First-principles data

InGaSe2 [R3m] was studied in HSE06@PBE, where its computed energy gap equals 0.8 eV.
Within PBEsol, ScInAlN3 [Imm2] (+1.6% uniaxial strain along [001]) is found to have an electron effective mass of 0.52 m₀.
Within PBEsol, monoclinic IrRuNi6Si8 [Pm] is found to have a density of 7.323 g/cm^3, a nearest-neighbor distance averaged over all atoms of 2.298 Å, a cell length a of 5.405 Å, a lattice parameter b of 3.099 Å, a unit cell dimension c of 11.78 Å and a conventional unit cell angle β of 90.00 deg.
Mg3H4O5 [P-3m1] (+2% uniaxial strain along [1-100], other dimensions held) was studied in r²SCAN+D3(BJ), where its directional harmonic mean hole mass ⟨1/m_h*⟩⁻¹ equals 1.361 m₀, its strain-induced change in total energy equals 1.707 meV/atom and its axial stress under uniaxial loading (tensile positive) equals 4.003 GPa.
Within LDA, chalcopyrite ZnGeAs2 [I-42d] is found to have an atomic volume of 22 Å³ per atom. In the lab, it shows a volume of 22.40 Å³/atom (diffraction).
hexagonal NaGaS2 [P-6m2] was studied in LDA, where its formation enthalpy equals -0.4 eV per atom.
Within PBEsol, tetragonal MoMnB2 [I4_1md] is found to have a net magnetic moment μ of 0.5 μ_B/atom.
monoclinic ordered W0.75Mo0.25Si2 [C2/m] (+3% biaxial strain in the (001) plane) was studied in PBEsol, where its cell length a equals 12.76 Å, its lattice parameter b equals 3.297 Å, its unit cell dimension c equals 8.382 Å, its density equals 8.612 g/cm^3, its nearest-neighbor distance averaged over all atoms equals 2.599 Å and its shortest center-to-vertex distance in the Mo coordination polyhedron equals 2.618 Å.
Within PBEsol, tetragonal Zr3CN2 [I4/mmm] is found to have a c-axis resistivity scaling figure of merit (ρ_0λ) of 14.70 10⁻¹⁶ Ω m².
hexagonal MoPtS4 [P-6m2] was studied in PBE+D3(BJ), where its formation enthalpy equals -0.4 eV per atom.
Within PW91, rhombohedral Pd3Cu3Sn2 [R-3m] is found to have an atomic volume of 16 Å³ per atom.
Within MACE-MPA-0 (machine-learned potential), rhombohedral Ba2BiTaO6 [R-3] is found to have an atomic volume of 16 Å³ per atom.
rhombohedral RhCo4 [R-3m] (+1.5% uniaxial strain along [0001]) was studied in SCAN, where its density of states within about 0.2 eV of the Fermi energy equals 0.771 states/eV per atom, its spin polarization near the Fermi level equals -63.05 % and its largest local magnetic moment (spin contribution) equals 1.986 μB.
monoclinic ordered ZnS0.6Se0.4 [Cm] (+1% uniaxial strain along [001]) was studied in r2SCAN, where its cell length a equals 12.90 Å, its lattice parameter b equals 3.880 Å, its unit cell dimension c equals 9.620 Å, its density equals 4.622 g/cm^3, its nearest-neighbor distance averaged over all atoms equals 2.361 Å and its shortest center-to-vertex distance in the S coordination polyhedron equals 2.338 Å.
SnGe3Si2N8 [Pm] (+2.4% biaxial strain in the (001) plane) was studied in HSE06@PBE, where its computed minimum direct band gap equals 3.613 eV.
tetragonal BaO2 (-2% biaxial strain in the (110) plane) was studied in PBE (remark: without LO-TO splitting), where its top zone-centre optical mode equals 895 cm^-1. In experiments on unstrained BaO2 (I4/mmm), the highest zone-centre phonon is 843 cm⁻¹ (powder, Raman).
Within PBEsol, MgSnAs2 [R3m] (+0.75% uniaxial strain along [11-20]) is found to have a mean transverse normal strain of -0.260 %.
rhombohedral Co3AsO4F3 [R3] was studied in r2SCAN, where its largest local magnetic moment (spin contribution) equals 2.690 μB.
Within LDA+U, orthorhombic GeHfO4 [Cmmm] is found to have a directional harmonic mean hole mass ⟨1/m_h*⟩⁻¹ of 1.623 m₀.
TiS2 [P-3m1] was studied in PBE+D3(BJ), where its average electron speed at the Fermi level equals 3.307 10⁵ m/s.
Within rSCAN, NbMo3S7Se [P3m1] (+1% biaxial strain in the (0001) plane) (remark: doubtful) is found to have a density of states within about 0.4 eV of the Fermi energy of 0.186 states/eV per atom.
Within MACE-MPA-0 (machine-learned potential), Co2NiCu2 [R3m] is found to have an elastic modulus C44 of 63.69 GPa.
Within PBEsol, tetragonal KFeF3 [P4/mmm] is found to have a cell length a of 4.053 Å, a unit cell dimension c of 8.252 Å, a density of 3.722 g/cm^3 and a nearest-neighbor distance averaged over all atoms of 2.202 Å.
orthorhombic MoSiC2 [Ima2] was studied in LDA (remark: doubtful: it includes the strain energy of another functional's geometry), where its formation enthalpy equals 0.4 eV per atom.